Ca₃Ga₂As₄ [C2/c]
functional: r2SCAN+D3(BJ)
volume: 23.8 Å³ per atom

Ga₂Si₂O₇ [Fd3̄m], cell parameters taken from In₂Si₂O₇
functional: MACE-MPA-0 (machine-learned potential)
min. optical phonon freq. at Γ (imag. as negative): -155.5 cm⁻¹

TaRuNiCu [I4̄m2]
functional: r2SCAN+rVV10
heat of formation: -0.17 eV per atom

AlSbAs₂ [Cm]
functional: PBEsol
polycrystalline P-wave velocity: 4.609 km/s
transverse acoustic velocity vT in polycrystalline form: 2.606 km/s
Debye temperature derived from elastic moduli: 308.1 K

TiMoS4 [R3m], -2.4% uniaxial strain along [1-100]
functional: r2SCAN+D3(BJ)
volume: 18.1 Å³ per atom

Cr₂Mn [Cmcm], -1.6% isotropic strain within the (010) plane
functional: CHGNet 0.3.0 (machine-learned potential)
volume: 11.3 Å³ per atom

Au₂CrO₂ [P3̄m1], -1% isotropic strain within the (0001) plane
functional: r2SCAN+rVV10
volume: 12.7 Å³ per atom

Ti₆Rh₂Mn₃Co [I4mm]
functional: PBEsol
polycrystalline P-wave velocity: 6.521 km/s
transverse acoustic velocity vT in polycrystalline form: 3.365 km/s
Debye temperature derived from elastic moduli: 474.7 K

VB [Cmcm], cell parameters taken from TiB
functional: r²SCAN
avg. NN distance rNN: 2.094 Å
mean distance d_avg of the 7 nearest atoms from the V site: 2.385 Å

Na2Ga2SSe3 [R3m]
functional: BEEF-vdW
heat of formation: -0.18 eV per atom

LaYPtPd [Amm2]
functional: PBEsol
remark: without LO-TO splitting
highest Γ-point phonon frequency: 154 cm⁻¹

Cd3ZnS3Te [Pm], -1% biaxial strain in the (010) plane
functional: HSE06
a-axis lattice constant: 6.776 Å
unit-cell edge length b: 4.265 Å
cell length c: 7.196 Å
mass density: 5.001 g/cm³
avg. NN distance rNN: 2.479 Å
smallest first-neighbour distance of sulfur: 2.329 Å

ordered SnS₀.₂₅Te₀.₇₅ [R3̄m], cell parameters taken from Pb₄STe₃
functional: HSE06
theoretical minimum direct band gap: 0.373 eV

ordered SrZn₀.₅Cd₁.₅GaSi [C2]
functional: r²SCAN
heat of formation: -0.36 eV per atom

SnPb₂S₂I₂ [C2/m]
functional: HISS
me*: 0.40 m₀

Hf₂W₂CN₂ [Imm2]
functional: PBEsol
remark: without LO-TO splitting
highest Γ-point phonon frequency: 663 cm⁻¹

ordered LiSe₀.₇₅S₀.₂₅ [P3m1]
functional: HSE06
heat of formation: -0.98 eV per atom

Ir₂AuZn₄ [Cmmm]
functional: SevenNet-l3i5 (machine-learned potential)
volume: 16.0 Å³ per atom

ZnAu3 [Pm-3m]
functional: LDA
min. optical phonon freq. at Γ (imag. as negative): 71.38 cm⁻¹

KScO₂ [P6₃/mmc]
functional: r²SCAN
mass density: 3.510 g/cm³
avg. NN distance rNN: 2.293 Å
a-axis lattice constant: 3.220 Å
cell length c: 12.23 Å
mean distance d_avg of the 6 nearest atoms from the K site: 2.706 Å
lab value: KScO2 (α-NaFeO2 type, R-3m): density 3.46 g/cm³ (powder)

Li₅GaO₄ [P2/m]
functional: SevenNet-l3i5 (machine-learned potential)
heat of formation: -1.84 eV per atom

Sn₂InN [R3̄m]
functional: MACE-MPA-0 (machine-learned potential)
volume: 21.7 Å³ per atom

BiAsO4 [I41/a]
functional: PBEsol
bulk modulus B0: 140 GPa

Heusler Co₂FeSn [Fm3̄m]
functional: r2SCAN+SOC
magnetization M: 1.50 μ_B/atom
lab value: Co2FeSn (Fm-3m): saturation moment per atom 1.295 μB (film, 5 K, magnetometry)

Ba2Sr4Ni2SO7 [P-1]
functional: PBEsol+DMFT
max. long-lived d moment (PM state): 1.873 Bohr magnetons
largest instantaneous d-shell magnetic moment: 1.915 Bohr magnetons

ZrW₂S₅Se [Cm], at 4.5 GPa
functional: rVV10
remark: without LO-TO splitting
highest Γ-point phonon frequency: 417 cm⁻¹

KHBr₂ [P6₃/mmc]
functional: PBEsol
mean electronic dielectric constant ε∞: 2.407
directionally averaged long-wavelength refractive index: 1.551
birefringence n∥ − n⊥ relative to the optic axis: 0.268

MgS [P42/mnm]
functional: PBEsol
remark: without LO-TO splitting
highest Γ-point phonon frequency: 364 cm⁻¹
lab value: MgS (Fm-3m): highest zone-centre phonon 240 cm⁻¹ (infrared spectroscopy)

BeZn2SeTe2 [P63mc]
functional: r2SCAN+D3(BJ)-ATM
me*: 0.17 m₀

Na₄SrP₂ [R3̄m]
functional: r²SCAN
remark: without LO-TO splitting
highest Γ-point phonon frequency: 263 cm⁻¹

Cu₂ScAlS₄ [I4̄2m]
functional: PBE0
theoretical minimum direct band gap: 3.555 eV

ordered Na₂CdSTe₀.₅Se₀.₅ [Cm]
functional: rSCAN
harmonic mean of the directional hole effective masses: 0.569 m₀